## tetragonal BaMn2P2 (I4/mmm, No. 139)
DFT-r2SCAN results
density: 4.82 g/cm³
energy above competing phases: -225 meV/atom
cohesive energy: 4.10 eV/atom

## monoclinic Pb7S2I3Br7 (Pm, No. 6)
DFT-PBE results
energy of formation: -0.76 eV per atom

## hexagonal CsI (P6_3/mmc, No. 194)
DFT-HSE06 results
calculated band gap: 4.66 eV
experiment: CsI (phase not stated): band gap 6.2 eV (Tl-activated, approximate)

## rhombohedral Pd2HgSn3 (R3m, No. 160)
DFT-r2SCAN results
net moment: 0.00 μB per atom

## tetragonal Sr5Si3 (I4/mcm, No. 140)
DFT-PBE results
net moment: 0.00 μB per atom

## tetragonal LaNiGa3 (I4mm, No. 107)
DFT-r2SCAN results
density: 7.21 g/cm³
energy above competing phases: -6 meV/atom
cohesive energy: 4.09 eV/atom
states at Fermi level: 0.46 per eV per atom

## tetragonal SrAg2Sn2 (I4/mmm, No. 139)
DFT-r2SCAN results
density: 7.00 g/cm³
energy above competing phases: -13 meV/atom
cohesive energy: 3.19 eV/atom
states at Fermi level: 0.32 per eV per atom

## monoclinic LiCu3Ru2O6 (C2/m, No. 12)
DFT-r2SCAN results
energy of formation: -1.06 eV per atom

## cubic Ba4Sb3 (I-43d, No. 220)
DFT-r2SCAN results
energy of formation: -1.27 eV per atom

## monoclinic Cs5Co2F12 (P2/m, No. 10)
r2SCAN+U results
remark: the magnetic order is undecided
largest atomic moment: 3.12 μB
magnetisation: 0.15 T
lead of parallel spins over the best other order: 0.0 meV per magnetic atom

## monoclinic NbIBr3 (Cc, No. 9)
DFT-HSE06 results
calculated band gap: 0.91 eV

## triclinic AsPTe3 (P1, No. 1)
a learned potential, which relaxed it where DFT didn't results
volume, as a learned potential alone relaxes it: 29.72 Å³ per atom
formation energy, as a learned potential alone relaxes it: 0.091 eV per atom
energy above rivals, as a learned potential alone relaxes it: 94 meV per atom

## tetragonal CsAl2F7 (P4/mmm, No. 123)
PBEsol, harmonic results
lowest optical phonon at Γ (negative if imaginary) by PBEsol: 23 cm⁻¹
highest phonon at Γ without the LO shift by PBEsol: 765 cm⁻¹
lowest phonon among the waves that double the cell (negative if imaginary) by PBEsol: -58 cm⁻¹
most imaginary phonon (negative, or 0 if there is none) by PBEsol: -58 cm⁻¹
top of the phonon spectrum by PBEsol: 790 cm⁻¹

## monoclinic AgInSn2O6 (C2/m, No. 12)
a learned potential, on a structure that the potential relaxed and DFT didn't results
volume by a learned potential, on a structure that it relaxed and DFT didn't: 16.28 Å³ per atom
formation energy by a learned potential, on a structure that it relaxed and DFT didn't: -1.543 eV per atom
energy above rivals by a learned potential, on a structure that it relaxed and DFT didn't: 162 meV per atom

## ZnCN2 (R-3m)
DFT-HSE06 results
calculated band gap: 3.48 eV
experiment: ZnCN2 (I-42d): band gap 4.32 eV (indirect gap)

## cubic Pd7TlB (F-43m, No. 216)
DFT-r2SCAN results
volume: 14.9 Å³ per atom